Calculated properties

- rock-salt BaSe (Fm-3m): DFT-PBEsol electron effective mass m* 0.38 m0
- face-centered cubic Li: DFT (r2SCAN) density of states N(E) averaged over approximately EF ± 0.4 eV 0.441 states/eV per atom
- Co4NiCu3 (P2): DFT-PBE average distance from Co to its 12 nearest neighbors 2.516 angstrom
- Co2FeSi (Fm-3m): DFT (LDA) (remark: doubtful) density of states N(E) averaged over approximately EF ± 0.4 eV 0.879 states/eV per atom, spin polarisation in the vicinity of the Fermi level -50.17 %
- MoGeSi (I4mm): r²SCAN+rVV10 (remark: doubtful: it includes the strain energy of another functional's geometry) formation energy from the elements -0.29 eV atom⁻¹
- ordered Sn0.5Ge0.5S0.5Te0.5 (P4mm): DFT (r2SCAN) (remark: doubtful: the gap is so narrow that the bands may be inverted) electron effective mass m* 0.21 m0
- ordered ZnS0.5Se0.5 (P3m1): DFT (LDA) formation energy from the elements -0.78 eV atom⁻¹
- Zr2NbNiSi4 (Pm): DFT-PBE mass density 5.830 g/cc, mean nearest-neighbour (NN) spacing 2.491 angstrom, a 5.173 angstrom, b lattice parameter 3.763 angstrom, c 6.610 angstrom, lattice parameter β (conventional cell) 98.86 degrees
- ordered Ti2Al0.5In0.5N (P-6m2), 1/1 superlattice: DFT (r2SCAN) formation energy from the elements -1.26 eV atom⁻¹
- BaPbHfSnO6 (P4/mmm), 2/2 superlattice: SCAN (remark: doubtful) hole eff. mass (directional harmonic avg.) 1.654 m0
- Bi2Se2Te, sheet, bilayer, parallel stacking, Se over Bi: HSE06@PBE ionization potential (IP) 5.81 eV
- Au (Fm-3m): PW91 density of states N(E) averaged over approximately EF ± 0.4 eV 0.293 states/eV per atom
- ordered Cd0.5Hg0.5Se (P3m1), 3/3 superlattice: DFT (LDA) V/N 27.8 A^3/atom
- ordered RuGe0.5Si0.5 (P21): hybrid DFT (HSE06) computed energy band gap 0.62 eV; vs lab value: RuGe0.5Si0.5 (alloy, P213): band gap = 0.2 eV (electrical transport)
- SiTe2, sheet, bilayer, 180° twist, Te on top of Te: DFT-PBEsol density of states N(E) averaged over approximately EF ± 0.2 eV 0.453 states/eV per atom
- NbSe2, sheet: DFT-PBE density of states N(E) averaged over approximately EF ± 0.2 eV 0.882 states/eV per atom